Compound & Symmetry & Case & expt. & Theory & Remark & Result \\
\hline
CdZn2S3 & P3m1, trigonal & under uniaxial strain of -1.2% in the [1-100] direction & - & r2SCAN & - & hole mass (harmonic mean over directions) 0.579 m_e; energy relative to the unstrained cell 0.761 meV/atom; uniaxial stress, positive in tension -0.888 GPa \\
BaMn2As2 & I4/mmm & - & band gap 0.86 eV (single crystal, infrared transmission) & LDA & - & theoretical band gap 0.00 eV \\
Ge2C3 & R-3m, rhombohedral & - & - & LDA & - & volume 10.6 Å³/atom \\
Sc3GaAl2N6 & Amm2, orthorhombic & ε_biax = +1.2% in the (100) plane & - & r2SCAN & - & theoretical smallest direct gap 1.989 eV \\
HfZrO4 & Pc, monoclinic & ε_biax = +1.5% in the (100) plane & - & PBE & - & hole mass (harmonic mean over directions) 2.117 m_e; energy relative to the unstrained cell 5.082 meV/atom; mean in-plane stress, positive in tension 4.778 GPa \\
orthorhombic FeS2 & - & - & density 4.87 g/cm³ (marcasite, 298 K), a = 4.445, b = 5.425, c = 3.386 Å (diffraction, on the paper's own axes) & PBE & - & density 4.902 g/cm³; mean distance to the nearest neighbour 2.225 Å; lattice constant a 4.437 Å; lattice constant b 5.406 Å; lattice constant c 3.388 Å; mean distance from the S site to its 4 nearest neighbours 2.246 Å \\
Cs2HgGeBr6 & P4/mmm, tetragonal & - & - & PBEsol & - & volume 33.4 Å³/atom \\
ScTlS2 & P63/mmc & +2% biaxial strain in the (10-10) plane, other dimensions held & - & PBEsol & - & lowest optical phonon at the zone centre (negative if imaginary) 30.28 cm⁻¹; mean electronic relative permittivity 9.087; long-wavelength refractive index (mean over directions) 3.014 \\
rock-salt LiCl & Fm-3m & at 3 GPa & - & LDA & - & mean electron effective mass 0.40 m_e \\
WMoO5 & I4mm, tetragonal & - & - & revTPSS & - & density of states within about 0.2 eV of the Fermi level 0.383 states/eV per atom \\
senarmontite (Sb2O3) & - & ε_biax = -0.5% in the (001) plane & unstrained Sb2O3 (senarmontite, Fd-3m): band gap 4.2 eV & LDA & - & theoretical band gap 3.10 eV \\
ScInO3 & R3c & -2% biaxial strain in the (0001) plane & - & PBEsol & - & strain normal to the (0001) plane 2.127 % \\
InGaSb2 & P3m1, trigonal & - & - & PBE & doubtful & shear modulus (Hill average) 22.43 GPa; Young's modulus (Hill average) 56.57 GPa; elastic constant C11 71.34 GPa; elastic constant C12 26.06 GPa; elastic constant C13 18.53 GPa; elastic constant C33 86.98 GPa \\
HfReS3Se & P3m1, trigonal & - & - & r²SCAN+rVV10 & doubtful: it includes the strain energy of another functional's geometry & formation energy -0.89 eV/atom \\
GaAlN2 & P3m1, trigonal & - & - & PBEsol & without LO-TO splitting & highest zone-center phonon frequency 700 cm-1 \\
Ca2PdO2Cl2 & I4/mmm & - & - & PBE & - & formation energy -2.00 eV/atom \\
Ca3SbN & Pm-3m, cubic & under uniaxial strain of +2% in the [110] direction & - & GW (G0W0@PBE) & - & theoretical smallest direct gap 0.795 eV \\
A15 Zr3Sn & - & - & - & r2SCAN & - & lowest optical phonon at the zone centre (negative if imaginary) 91.24 cm⁻¹ \\
BeGdZn12 & Fm-3c, cubic & - & - & PBE+U & - & formation energy -0.15 eV/atom \\
NbWS4 & - & 2D sheet & - & PBEsol & - & lattice constant a 3.231 Å; lattice constant b 5.611 Å; mean distance to the nearest neighbour 2.411 Å; height between the outermost atoms 3.131 Å; shortest distance from Nb to its first shell of neighbours 2.437 Å; longest distance from Nb to its first shell of neighbours 2.461 Å \\
AlB7N8 & Cmm2, orthorhombic & -3% [001] uniaxial strain, lateral dimensions fixed & - & r²SCAN+rVV10 & - & theoretical band gap 4.52 eV \\
cubic K2PtBr6 & - & ε_biax = +3% in the (001) plane & unstrained K2PtBr6 (cubic, Fm-3m): highest zone-centre phonon 251 cm⁻¹ (powder, infrared and INS) & LDA & without LO-TO splitting & highest zone-center phonon frequency 248 cm-1 \\
fergusonite YNbO4 & - & +2.25% [001] uniaxial strain, lateral dimensions fixed & - & vdW-DF & doubtful & mean electron effective mass 2.23 m_e \\
AsGa2AlP4 & P-4m2, tetragonal & - & - & PBEsol & - & formation energy -0.15 eV/atom \\
Ca3GeS & Imma & - & - & r²SCAN+SOC & doubtful: it includes the strain energy of another functional's geometry & formation energy -1.27 eV/atom \\
HfWN2 & P3m1, trigonal & - & - & PET-OMat-S (machine-learned potential) & - & formation energy -0.62 eV/atom \\
GaAl4N5 & Imm2, orthorhombic & - & - & PBEsol & - & formation energy -1.32 eV/atom \\
Ti4VN5 & R-3m, rhombohedral & ε_biax = +2.25% in the (11-20) plane, all other strains zero & - & r2SCAN & - & mean distance to the nearest neighbour 2.125 Å; shortest distance from N to its first shell of neighbours 2.112 Å; longest distance from N to its first shell of neighbours 2.172 Å \\
Si2N2O & Cmc21 & -1% uniaxial strain along [100] & - & PBE & - & longest distance from O to its first shell of neighbours 1.635 Å; mean transverse strain 0.220 % \\
ZrNb3O8 & P2/m, monoclinic & - & - & SevenNet-0 (machine-learned potential) & - & formation energy -2.64 eV/atom \\
PdPtSe2 & C2/m & - & - & PBE+D3(BJ) & - & mean distance from the Se site to its 3 nearest neighbours 2.445 Å \\
SiPb & I-4m2, tetragonal & - & - & PET-OMAD-S (machine-learned potential) & - & formation energy 0.50 eV/atom \\